Computed values

crystal & symmetry & system & theory & result & expt. \\
\hline
C2H6Mg & P21/c & - & HSE06+D3(BJ) & calculated min. direct gap 3.577 eV; hole effective mass (harmonic mean over directions) 3.175 mₑ & - \\
fergusonite LuNbO$_{4}$ & No. 15 & uniaxial strain ε = -2% along [010] & HSE12s+SOC & calculated min. direct gap 5.743 eV; hole effective mass (harmonic mean over directions) 1.689 mₑ; strain energy per atom 3.417 meV/atom; uniaxial stress (tension positive) -4.738 GPa & - \\
MgNa$_{4}$Se$_{6}$Si$_{2}$ & No. 5 & uniaxial strain ε = -3% along [100] & B1WC & calculated min. direct gap 3.756 eV & unstrained MgNa4Se6Si2 (C2): band gap 2.85 eV (UV-vis-NIR diffuse reflectance) \\
RuCu2O2F4 & C2/m & on the lattice of RuAg2O2F4 & LDA+U & calculated min. direct gap 0.689 eV & - \\